Compound; Space group; Functional; Remark; Result; experimental value
antiperovskite Co3MgC; -; PBEsol; -; net spin moment 0.21 μB/atom; -
KScTe2; R-3m; r²SCAN; -; average volume per atom 32.6 A^3/atom; -
Ca2Co4B4ON; Cmmm; PBEsol; -; bulk modulus B 199 GPa; -
RuO2; P42/mnm; GFN1-xTB (tight binding); -; average volume per atom 10.5 A^3/atom; volume 10.46 Å³/atom (diffraction)
K2CdCl4; C2/m; PBEsol; -; average volume per atom 26.8 A^3/atom; -
LaGdCo6B4; P6/mmm; MACE-MPA-0 (machine-learned potential); -; Debye characteristic temperature from elastic data 507.1 K; -
K3Na3SbAs2H3; R3; r2SCAN+D3(BJ)-ATM; -; harmonic mean of the directional hole effective masses 0.848 m_e; -
Li3NbO4; I4/mmm; PBEsol; doubtful; "mean clamped-ion dielectric constant 4.925; orientationally averaged refractive index in the long-wavelength limit 2.219"; -